K3Bi2InS6 [#164] by r²SCAN+rVV10 → volume per atom 26 A^3/atom
chalcopyrite silver indium telluride by r²SCAN → volume per atom 34 A^3/atom; vs lab value: volume 33.02 Å³/atom (diffraction)
Ga4Zr3O12 [#125] by r²SCAN → volume per atom 12 A^3/atom
CoFeVO4 [#76] by r²SCAN+U → volume per atom 11 A^3/atom
Ca3NdO4 [R-3m] by r²SCAN → volume per atom 14 A^3/atom
Ba4FeZnN2 [#123] by r²SCAN → volume per atom 28 A^3/atom
samarium scandate (SmScO3) [#62] by r²SCAN → volume per atom 13 A^3/atom; vs lab value: volume 12.70 Å³/atom (diffraction)
Sr2PtAu [#225] by r²SCAN+rVV10 → volume per atom 25 A^3/atom